Crystal, Symmetry, System, Functional, V/N [Å3/atom], experiment
TlBiSe2, Fd-3m, -, r²SCAN, 29.9, -
Sc3SiN2, P63/mmc, -, r²SCAN, 13.8, -
Ga4Ge3SiSe4, P-3m1, -, r²SCAN+D4, 23.9, -
BaCd2Zn2Se4S, P-4m2, -, r²SCAN+rVV10, 25.6, -
PbSn7O16, Cmmm, -, r²SCAN+rVV10, 12.2, -
BaSrErTaO6, I-4, no spin, r²SCAN+rVV10, 14.3, -
Nb2PdTe6, C2/m, -, r²SCAN, 27.6, -
Sr4As2O, I4/mmm, -, r²SCAN+rVV10, 27.1, -
MgZnSc3SbS8, Pmm2, -, HSE, 21.9, -
In3S4, R-3m, -, r²SCAN, 23.0, In3S4 (Fd-3m): volume = 22.02 Å³/atom (diffraction)
PdAu3Be3, R3c, -, GGA-PBEsol, 13.2, -
SnNb2O4, R3m, -, r²SCAN+rVV10, 14.8, -
AlBr, Cmcm, -, r²SCAN+D4, 30.6, -
Zr3Pt3Sb4, I-43d, -, r²SCAN, 21.1, -
chalcopyrite CuAlSe2, -, -, r²SCAN, 21.6, volume = 21.54 Å³/atom (diffraction)
InGaTe2, R3m, -, r²SCAN, 34.6, -
Tl3LaIn6Sn6Te18, R32, -, r²SCAN+rVV10, 36.4, -
MoB2O6, C2, -, HSE, 14.0, -
B2S3, Imm2, -, r²SCAN, 14.3, B2S3 (P21/c): volume = 20.04 Å³/atom (diffraction)
CsPtTe, Pnma, -, r²SCAN, 36.2, -
DyThNi4, Pmmm, -, r²SCAN, 17.5, -
YScTe2, R-3m, -, r²SCAN, 27.4, -
TiV3O, P4/nmm, -, r²SCAN, 11.9, -
BaIn2P2, P63/mmc, -, r²SCAN+rVV10, 27.7, "BaIn2P2 (P21/m): volume = 26.92 Å³/atom (90 K, diffraction)"
WSi2, P63/mmc, -, rev-vdW-DF2, 15.7, WSi2 (I4/mmm): volume = 13.48 Å³/atom (diffraction)
Cs2GaP, P-62m, -, r²SCAN, 42.5, -
PbZrMoO6, R3m, -, r²SCAN, 14.5, -
Li2ZrAlB8, P6/mmm, -, r²SCAN, 9.3, -
Tl8Cd3Zn9Te16, P1, -, r²SCAN, 30.4, -
Sc3RhO6, R-3, -, r²SCAN, 11.6, -
VSi2, Fddd, -, GGA-PBEsol, 12.4, VSi2 (P6422): volume = 12.82 Å³/atom (diffraction)
Zn4Ga5Al3O16, R3m, -, r²SCAN, 10.0, -